Calculated properties

compound	space group	case	method	remark	result	lab value
Zr$_{2}$SSe$_{3}$	P$\bar{3}$m1, no. 164	P-3m1 order with 25% unlike pairs	MACE-MPA-0 (machine-learned potential)	doubtful: it includes the strain energy of another functional's geometry	enthalpy of formation -1.36 eV per atom	-
Ga2Al2SbAs3	R3m	+4.5% biaxial strain in the (11-20) plane	PET-OMat-S (machine-learned potential)	-	strain-induced change in total energy 37.48 meV/atom; mean in-plane stress σ$_{∥}$ (positive = tensile) 4.958 GPa	-
wurtzite indium monoantimonide	-	+0.75% shear strain between [0001] and [11-20]	GGA-PBEsol	without LO-TO splitting	highest Γ-point phonon frequency 175 cm⁻¹	unstrained InSb (zinc blende, F-43m): highest zone-centre phonon 180 cm⁻¹ (Raman spectroscopy)
delta-zirconium(II) hydride	-	-	r²SCAN	-	wavenumber of the lowest-lying optical phonon at the Brillouin zone centre (negative if imaginary) 1037 cm⁻¹	-
tantalum sulfide Ta$_{2}$S$_{5}$	I4/mmm, no. 139	at 3 GPa	r²SCAN	-	calculated band gap 0.00 eV	-
hafnium zirconate (HfZrO$_{4}$)	Cmmm, no. 65	-	LDA	-	calculated smallest direct gap 3.658 eV	-
L10 PtMn	-	-	CHGNet 0.3.0 (machine-learned potential)	not the ground state; doubtful: it relaxed to a cell whose proportions differ from the given one's by over 8%; without LO-TO splitting	highest Γ-point phonon frequency 134 cm⁻¹	-
intermetallic Pd$_{3}$Au$_{2}$CoSn$_{2}$	Pmm2, no. 25	-	GGA-PBEsol	not the ground state	atomic volume 16.0 Å³/atom	-
WMoN2	P3m1	-4.5% biaxial strain in the (0001) plane, other dimensions held	PET-OMat-S (machine-learned potential)	-	strain-induced change in total energy 125.9 meV/atom; mean in-plane stress σ$_{∥}$ (positive = tensile) -48.21 GPa	-
AlSbO$_{2}$Se$_{2}$	Cmmm, no. 65	-	TPSS	-	calculated band gap 0.00 eV	-
indium monobromide (InBr)	Pm$\bar{3}$m, no. 221	-	HSE06	-	calculated band gap 1.67 eV	InBr (Cmcm): band gap 2.13 eV (an indirect exciton gap, at 2 K, by wavelength-modulated absorption, on a single crystal)
barium strontium iron selenide BaSrFe$_{4}$Se$_{6}$	Amm2, no. 38	spins alternating (100) planes	GGA-PBE	-	net spin moment 0.00 μ_B/atom	-
intermetallic Ni$_{5}$Ga$_{3}$	Cmmm, no. 65	+3% uniaxial strain along [100], other dimensions held	GGA-PBE	-	calculated band gap 0.00 eV	-
lithium bismuth vanadium oxide LiBiV$_{2}$O$_{7}$	C2, no. 5	-	GGA-PBEsol	-	lattice constant a 7.115 angstrom; cell length b 8.764 angstrom; c-axis lattice parameter 4.914 angstrom; D$_{calc}$ 4.717 g/cm^3; mean nearest-neighbour distance 1.784 angstrom; conventional unit cell angle β 99.09 deg	-
Pb3Sn3STe5	Pmmm	-0.75% uniaxial strain along [001]	GGA-PBE	-	strain-induced change in total energy 0.284 meV/atom; tension-positive uniaxial stress -0.372 GPa	-
intermetallic Au$_{2}$Ag$_{3}$Pd$_{3}$In$_{2}$	Pm, no. 6	Pm order with 42% unlike pairs	WC	doubtful: it includes the strain energy of another functional's geometry	energy relative to the Pm ordering with 67% unlike pairs -35.28 meV/atom	-